DFT results

| Formula | Symmetry | Case | Method | Remark | Result | observed |
|---|---|---|---|---|---|---|
| GaNbCGe | R3m | - | revTPSS | - | DOS within ~0.2 eV of E<sub>F</sub> 0.415 states/eV per atom; average band velocity magnitude at E<sub>F</sub> 6.263 10⁵ m/s | - |
| K<sub>4</sub>Ni<sub>2</sub>O<sub>5</sub> | #14 | - | PBE+U | - | net magnetic moment μ 0.00 Bohr magnetons per atom | - |
| Cu<sub>2</sub>InAl<sub>3</sub> | #42 | - | GGA-PBEsol | - | lattice parameter along the a axis 4.952 angstrom; cell length b 8.749 angstrom; unit cell dimension c 8.648 angstrom; ρ 5.723 g/cm³; average nearest-neighbor distance ⟨d<sub>NN</sub>⟩ 2.560 angstrom | - |
| 3C-SiC | F-43m | - | GGA-PBEsol | - | cell volume per atom 10.4 A^3/atom | volume = 10.35 Å³/atom (diffraction) |
| Ge<sub>3</sub>Si | #12 | - | GGA-PBEsol | - | cell volume per atom 22.2 A^3/atom | - |
| Na<sub>2</sub>GeO<sub>2</sub> | #19 | - | PBE+D3(BJ) | doubtful: it includes the strain energy of another functional's geometry | enthalpy of formation -1.55 eV per atom | - |
| Pb2GeSiO8 | Pmmm | - | GGA-PBEsol | - | cell volume per atom 11.5 A^3/atom | - |
| AgIn | #123 | started as Cmmm | optB88-vdW | - | enthalpy of formation 0.04 eV per atom | - |
| B2 VFe | - | -0.5% biaxial strain in the (001) plane | revPBE | - | calculated bandgap energy 0.00 eV | - |
| VNbO<sub>4</sub> | #65 | - | AM05 | - | net magnetic moment μ 0.30 Bohr magnetons per atom | - |
| W<sub>2</sub>MoReS<sub>8</sub> | #25 | - | r2SCAN+rVV10 | - | DOS within ~0.4 eV of E<sub>F</sub> 0.233 states/eV per atom | - |
| Li<sub>2</sub>CuW<sub>2</sub>O<sub>8</sub> | #2 | +3% uniaxial strain along [100], other dimensions held | GGA-PBE | - | largest single-site spin moment (m<sub>max</sub>) 0.599 μ_B; E<sub>strain</sub> 4.962 meV atom⁻¹; axial stress under uniaxial loading (tensile positive) 4.969 GPa | unstrained Li2CuW2O8 (P-1): ordered moment = 0.65 μB (for Cu, 1.5 K, neutron powder diffraction) |
| Ga<sub>2</sub>TeSe | #187 | at 1 GPa | r2SCAN+D3(BJ) | - | minimum optical phonon frequency ω<sub>min</sub> at the Γ point (imaginary modes negative) 22.88 1/cm | - |
| Fe<sub>2</sub>As<sub>3</sub>O<sub>10</sub> | #11 | - | PBE+U | - | enthalpy of formation -1.64 eV per atom | - |
| Al | #225 | - | GGA-PBE | - | lattice parameter along the a axis 4.039 angstrom; ρ 2.721 g/cm³; average nearest-neighbor distance ⟨d<sub>NN</sub>⟩ 2.856 angstrom; minimum pair distance r<sub>min</sub> around Al sites 2.856 angstrom | a = 4.049 Å (298 K), density = 2.71 g/cm³ (fcc) |
| CdZn<sub>3</sub>S<sub>4</sub> | #156 | +2% biaxial strain in the (0001) plane, other dimensions held | GGA-PBE | - | calculated bandgap energy 1.58 eV | Cd0.25Zn0.75S (alloy, P63mc): band gap = 3.2 eV (film, optical absorption) |